An arsenic atom occupying a gallium lattice site in 2H-gallium phosphide (on 1 of 24 sublattice sites) was studied in HISS, where its calculated widest gap in the density of states around EF equals 1.268 eV and its calculated HOMO-LUMO energy gap ΔEHL equals 1.268 eV. When GaP (P63mc) is measured, the band gap is 2.19 eV (nanostructure, film, 10 K, photoluminescence excitation).
A neutral magnesium-on-zinc antisite in MgCd2ZnSe4 in P-42m, no. 111 (32 atoms per supercell) was studied in DD-r2SCANH, where its calculated widest gap in the density of states around EF equals 2.716 eV and its calculated HOMO-LUMO energy gap ΔEHL equals 2.716 eV.
A bromine atom occupying a sulfur lattice site in Rb3KS2 in P-4m2, no. 115 (on 1 of 8 sublattice sites) was studied in r2SCAN+D4, where its calculated widest gap in the density of states around EF equals 2.112 eV and its calculated HOMO-LUMO energy gap ΔEHL equals 0.000 eV.
Within WC, a sodium atom occupying a strontium lattice site (10-fold site) in Sr3TiO5 in I4/mcm, no. 140 (on 1 of 12 sublattice sites) is found to have a calculated widest gap in the density of states around EF of 3.444 eV and a calculated HOMO-LUMO energy gap ΔEHL of 0.000 eV.
wolframite nickel tungstate was studied in GAM (remark: not the ground state; doubtful), where its calculated widest gap in the density of states around EF equals 0.619 eV. In the lab, it shows a band gap of 3.0 eV (monoclinic wolframite, powder, 300 K, optical absorption).
Ga2Al5P4As3 in P1 was studied in DD-RSH-CAM, where its calculated widest gap in the density of states around EF equals 2.143 eV and its calculated HOMO-LUMO energy gap ΔEHL equals 2.143 eV.
Within HSE06, an aluminum atom occupying a mercury lattice site in mercury tungstate in C2/c, no. 15 (on 1 of 4 sublattice sites) is found to have a calculated widest gap in the density of states around EF of 3.406 eV and a calculated HOMO-LUMO energy gap ΔEHL of 0.000 eV.
24R-silicon carbide in R3m, no. 160 was studied in r2SCAN+D3(BJ)-ATM, where its calculated widest gap in the density of states around EF equals 2.084 eV and its calculated HOMO-LUMO energy gap ΔEHL equals 2.084 eV. Experiment gives it a band gap of 2.73 eV (24R).
A zirconium atom occupying a gadolinium lattice site in M-type gadolinium tantalate in C2/c, no. 15 (on 1 of 4 sublattice sites) was studied in r²SCAN, where its calculated widest gap in the density of states around EF equals 3.780 eV and its calculated HOMO-LUMO energy gap ΔEHL equals 0.059 eV.
Within PBEsol, Be2CdHgTe4 in I-4 is found to have a calculated widest gap in the density of states around EF of 1.258 eV and a calculated HOMO-LUMO energy gap ΔEHL of 1.258 eV.
Within r2SCAN+rVV10, a neutral Hf interstitial in MnHfF6 in Fm-3m (32-atom cell) is found to have a calculated widest gap in the density of states around EF of 1.024 eV and a calculated HOMO-LUMO energy gap ΔEHL of 1.024 eV.
Within PBEsol, CaCr2Se4 in P2/m is found to have a calculated widest gap in the density of states around EF of 0.315 eV and a calculated HOMO-LUMO energy gap ΔEHL of 0.315 eV.
Within r2SCAN+D3(BJ)-ATM, a tungsten atom occupying a vanadium lattice site (site 2 of 3) in Ba2V3O9 in P2_1, no. 4 (on 1 of 6 sublattice sites) is found to have a calculated widest gap in the density of states around EF of 1.744 eV and a calculated HOMO-LUMO energy gap ΔEHL of 0.000 eV.
Within HSE06, an arsenic atom occupying a germanium lattice site in yttrium oxyorthogermanate in C2/c, no. 15 (on 1 of 4 sublattice sites) is found to have a calculated widest gap in the density of states around EF of 2.533 eV, a calculated HOMO-LUMO energy gap ΔEHL of 2.124 eV, a net μ_spin per cell of 1 μB and a largest local spin magnetic moment μ_spin of 0.231 μB.
Within DD-RSH-CAM, the neutral oxygen vacancy in YTaN2O in Pmc2_1, no. 26 (40 atoms per supercell) is found to have a calculated widest gap in the density of states around EF of 1.779 eV and a calculated HOMO-LUMO energy gap ΔEHL of 1.740 eV. In experiments on undoped YTaN2O (alloy, Pnma), the band gap is 2.1 eV (diffuse reflectance).
A cobalt atom occupying a hafnium lattice site in hafnia in P4_2/nmc, no. 137 (6.25% Co doping) was studied in HSE06, where its calculated widest gap in the density of states around EF equals 2.493 eV, its calculated HOMO-LUMO energy gap ΔEHL equals 2.493 eV, its net μ_spin per cell equals 5 μB and its largest local spin magnetic moment μ_spin equals 3.283 μB. Experiment gives undoped HfO2 (phase not stated) a band gap of 5.8 eV (approximate value).
CaGeO3 wollastonite in P-1 was studied in DD-RSH-CAM, where its calculated widest gap in the density of states around EF equals 7.694 eV and its calculated HOMO-LUMO energy gap ΔEHL equals 7.694 eV.
Within r2SCAN+rVV10, Li substituting for Ag in AgNCO in Cmcm (1 in 8) is found to have a calculated widest gap in the density of states around EF of 2.605 eV and a calculated HOMO-LUMO energy gap ΔEHL of 2.605 eV. Experimentally, undoped AgNCO (Cmcm) has an optical gap of 4.0 eV (optical).
Within HSE06, a selenium atom occupying an oxygen lattice site (site 2 of 3) in Sr2Hf3O8 in C2/m, no. 12 (on 1 of 16 sublattice sites) is found to have a calculated widest gap in the density of states around EF of 4.774 eV and a calculated HOMO-LUMO energy gap ΔEHL of 4.774 eV.
Within HSE06, a neutral lithium interstitial in BeCdSe2 in I-42d, no. 122 (32 atoms per supercell) is found to have a calculated widest gap in the density of states around EF of 2.674 eV and a calculated HOMO-LUMO energy gap ΔEHL of 0.000 eV.
Within r²SCAN, the neutral zinc vacancy (next to 1 Se and 3 Te) in HgZn3SeTe3 in Amm2, no. 38 (32 atoms per supercell) is found to have a calculated widest gap in the density of states around EF of 0.750 eV and a calculated HOMO-LUMO energy gap ΔEHL of 0.000 eV.
YAgOSe in R-3m, no. 166 was studied in HSE06, where its calculated widest gap in the density of states around EF equals 1.591 eV and its calculated HOMO-LUMO energy gap ΔEHL equals 1.591 eV.
AgBO2 in C2/m was studied in HSE06, where its calculated widest gap in the density of states around EF equals 3.246 eV and its calculated HOMO-LUMO energy gap ΔEHL equals 3.246 eV.
A tin atom occupying an aluminum lattice site (site 1 of 2) in Ga3Al4P7 in Imm2, no. 44 (on 1 of 8 sublattice sites) was studied in HSE06, where its calculated widest gap in the density of states around EF equals 1.925 eV and its calculated HOMO-LUMO energy gap ΔEHL equals 0.000 eV.